DFT results

Task: estimate the HSE03 result for rhombohedral Hf2TiSe6 [R-3, rhombohedral].
Answer: theoretical band gap 0.56 eV

Task: estimate the HSE result for tetragonal Cd5STe4 [I-4, tetragonal].
Answer: theoretical band gap 1.52 eV

As measured, Ca3Al2O6 (Pm-3m) at ambient pressure has a volume of 13.43 Å³/atom (diffraction).
Q: What does BLYP give for Ca3Al2O6 [I4/mmm] (at 6 GPa)?
A: The cell volume per atom is 11.6 Å3/atom.

Q: What does r²SCAN give for trigonal Pb4Si3C [P3m1, trigonal]?
A: The lowest ω_opt(Γ) (< 0 if imaginary) is 28.98 cm-1.